Ga4AlP5 (I-4)
functional: PET-OMAD-S (machine-learned potential)
volume per atom: 20.2 Å^3/atom

ZrAlC2 (P4/mmm)
functional: MACE-MPA-0 (machine-learned potential)
volume per atom: 11.9 Å^3/atom

CoNi2Si6 (Immm)
functional: SevenNet-0 (machine-learned potential)
volume per atom: 13.2 Å^3/atom

NaAgCl2 (Pmmn)
functional: PET-MAD-S 1.6 (machine-learned potential)
volume per atom: 21.9 Å^3/atom

InSbSe3 (R3m)
functional: r2SCAN+D4
volume per atom: 26.5 Å^3/atom

L10 CuNi (P4/mmm)
functional: DFT (r2SCAN)
volume per atom: 10.9 Å^3/atom

layered perovskite dipotassium manganese tetrafluoride
functional: MACE-MPA-0+D3(BJ) (machine-learned potential)
volume per atom: 17.1 Å^3/atom

AISe (P3m1)
functional: DFT-LDA
volume per atom: 26.9 Å^3/atom
measured: AgInSe2 (I-42d): volume = 27.00 Å³/atom (diffraction)